First-principles data

| Formula | Symmetry | Case | Method | Result | experimental value |
|---|---|---|---|---|---|
| LiBa$_{4}$B$_{3}$N$_{6}$ | Im$\bar{3}$m | - | r2SCAN meta-GGA | formation energy -1.2 eV/atom | - |
| LiTaOF$_{4}$ | P4/n | - | r2SCAN+rVV10 | volume 13 Å³/atom | - |
| BaCrO$_{4}$ | I4$_{1}$/a | - | r2SCAN meta-GGA | calculated band gap 2.9 eV | BaCrO4 (Pnma): band gap = 2.6 eV |
| Sc$_{2}$ZnGe | Fm$\bar{3}$m | - | r2SCAN meta-GGA | volume 18 Å³/atom | - |
| NiMn$_{2}$F$_{6}$ | C2/c | - | r2SCAN+U | density 4.48 g/cm³; energy above competing phases 30 meV/atom | - |
| LiFe$_{6}$Ge$_{4}$ | R$\bar{3}$m | - | r2SCAN meta-GGA | formation energy -0.1 eV/atom | - |
| Sc$_{3}$Zr$_{2}$Sn$_{3}$ | P6$_{3}$/mcm | - | r2SCAN meta-GGA | magnetic moment 0.0 μB/atom | - |
| NaAgMoO$_{4}$ | I2$_{1}$2$_{1}$2$_{1}$ | - | r2SCAN meta-GGA | calculated least direct gap 2.62 eV | - |
| Na$_{3}$TiCl$_{6}$ | P2$_{1}$/c | - | DFT (PBE) | density 2.29 g/cm³; energy above competing phases 28 meV/atom; cohesive energy 3.46 eV/atom | - |
| KSi$_{2}$ | P6$_{3}$/mmc | - | r2SCAN meta-GGA | volume 25 Å³/atom | - |
| rock-salt BaTe | Fm-3m | - | DFT (PBE) | volume 44 Å³/atom | volume = 42.62 Å³/atom (diffraction) |
| Ba3ZnSb2O9 | P63/mmc | - | r2SCANh | magnetic moment 0.0 μB/atom | - |
| Li$_{4}$Ga$_{3}$H$_{12}$(BH$_{4}$) | Cm | - | r2SCAN meta-GGA | calculated least direct gap 5.41 eV | - |
| hollandite KIr$_{4}$O$_{8}$ | I4/m | - | DFT (PBE) | magnetic moment 0.0 μB/atom | - |
| SrIr$_{2}$Cu$_{3}$ | Cmmm | - | r2SCAN meta-GGA | magnetic moment 0.0 μB/atom | - |
| Ac4Pd5Bi | Immm | - | r2SCAN meta-GGA | formation energy -0.9 eV/atom | - |
| CsSb$_{2}$BSe$_{5}$ | P$\bar{1}$ | - | r2SCAN+rVV10 | density 4.45 g/cm³; energy above competing phases 89 meV/atom; cohesive energy 3.36 eV/atom | - |
| SrMn(AsO$_{4}$)$_{2}$ | P$\bar{3}$ | - | r2SCAN+U | formation energy -1.9 eV/atom | - |
| Rb$_{2}$(OH)$_{2}$·H$_{2}$O | P1 | - | r2SCAN+rVV10 | volume 13 Å³/atom | - |
| Co$_{2}$GaAl$_{4}$ | Cmcm | - | r2SCAN meta-GGA | volume 13 Å³/atom | - |
| VMnB | P-62m | - | DFT (PBE) | density 6.74 g/cm³; energy above competing phases -40 meV/atom; cohesive energy 5.80 eV/atom; states at Fermi level 0.33 per eV per atom | - |
| InGa$_{3}$O$_{3}$N$_{2}$ | P6$_{3}$mc | - | r2SCAN meta-GGA | formation energy -1.4 eV/atom | - |
| CH$_{3}$SeCl$_{3}$ | C2/m | - | r2SCAN+D4 | density 2.04 g/cm³; energy above competing phases 122 meV/atom | - |
| TiTa$_{2}$Ge$_{2}$ | P4/mbm | ISPIN = 1 | r2SCAN meta-GGA | volume 16 Å³/atom | - |